- ordered Hf0.25Zr0.75O2 (space group C222): HSE06 hybrid DFT calculated band gap Eg 5.66 eV
- KLiNb2O6 (space group R3): PBEsol0 calculated band gap Eg 4.82 eV
- Bi5Sb3Se12 (space group Pm): PBE0@PBE calculated band gap Eg 2.04 eV
- Cs3NbO8 (space group I-42m), on the lattice of Rb3NbO8: HSE06@PBE calculated band gap Eg 5.25 eV
- Sr3ZrHfTiO9 (space group Amm2), at 20 GPa: DFT-LDA calculated band gap Eg 2.70 eV
- magnesium tin titanium oxide (Mg2SnTiO6) (space group P4/mmm), at 3 GPa: PBE+U calculated band gap Eg 1.35 eV
- lead zirconium ruthenium oxide (Pb2ZrRuO6) (space group P4mm), at 7.5 GPa: revTPSS calculated band gap Eg 0.00 eV
- SiS2 (space group Ibam), at 8 GPa: HSE06@PBE calculated band gap Eg 3.04 eV
- Na3Cl2Br (space group P-6m2): HSE06 hybrid DFT calculated band gap Eg 5.01 eV
- intermetallic IrCoAl2 (space group P4/mmm): rSCAN calculated band gap Eg 0.00 eV
- sodium bismuth telluride (NaBiTe2) (space group Fdd2): HSE06 hybrid DFT calculated band gap Eg 1.29 eV
- ordered AlAs0.5Sb0.5 (space group P-4m2): GW (G0W0@LDA) calculated band gap Eg 1.09 eV
- GeSi11 (space group P-4m2), +2.4% biaxial strain in the (001) plane: revPBE calculated band gap Eg 0.27 eV
- 1T-chromium diselenide, -0.75% biaxial strain in the (0001) plane: rev-vdW-DF2 calculated band gap Eg 0.00 eV; vs experiment: CrSe2 (1H (trigonal prismatic) monolayer, P63/mmc): band gap = 0.75 eV (monolayer, film, nanostructure, scanning tunneling spectroscopy)
- beryllium zinc oxide (BeZnO2) (space group P3m1): r2SCAN meta-GGA calculated band gap Eg 2.68 eV
- GeC, sheet, +1.6% uniaxial strain along a shortest lattice vector, other dimensions held: HSEsol calculated band gap Eg 2.78 eV
- SnGeO4 (space group Pmn21), +1% uniaxial strain along [100]: PBE0@PBE calculated band gap Eg 3.44 eV
- scandium copper indium oxide (ScCu2InO4) (space group C2/m): PBE0 calculated band gap Eg 3.29 eV
- Al5InGa2N2As6 (space group Pm): DFT (PBEsol) calculated band gap Eg 0.00 eV
- SnPb9Si6 (space group P3m1): DFT-LDA calculated band gap Eg 0.00 eV
- ZnSiPAs (space group P3m1): HSEsol calculated band gap Eg 0.31 eV
- SnGe2O6 (space group C222): PBE0@PBE calculated band gap Eg 5.13 eV
- Cd2SSe (space group P63mc): AM05 calculated band gap Eg 0.74 eV
- ordered InTe0.5Se0.5, two-dimensional structure, +1% biaxial strain in its plane: DFT (PBEsol) calculated band gap Eg 1.40 eV